crystal & space group & system & measured & method & result \\
\hline
Ta$_2$PdS$_6$ & No. 12 & ultrathin sheet, N = 2 layers & - & GGA-PBEsol & work function φ 5.6 eV \\
ordered Ge$_{0.2}$Si$_{0.8}$ & No. 8 & Mg$_{\mathrm{Si}}$ (site 6 of 8), site fraction 1/24 & - & PET-OMAD-S (machine-learned potential) & substitution energy 1.8 eV \\
LaCuOS & No. 129 & - & a = 3.999, c = 8.522 Å (polycrystal, X-ray diffraction), density = 6.14 g/cm³ (measured density) & GGA-PBE & unit-cell parameter a 3.999 angstrom; unit-cell parameter c 8.554 angstrom; ρ 6.082 g cm⁻³; mean distance to the closest neighbouring atom 2.395 angstrom; minimum atomic pair distance r$_{min}$ 2.368 angstrom \\
graphite (C) & P63/mmc & neutral Li interstitial, 48-atom cell & - & DFT-LDA & computed E$_{LUMO}$ − E$_{HOMO}$ 0.000 eV \\